Ni21SnB20 (Pm-3m): theory against experiment

Volume. Calculations give 8.63 Å³/atom with DFT (r2SCAN). Measurements give 8.83 Å³/atom (295 K, diffraction) and 8.80 Å³/atom (100 K, diffraction).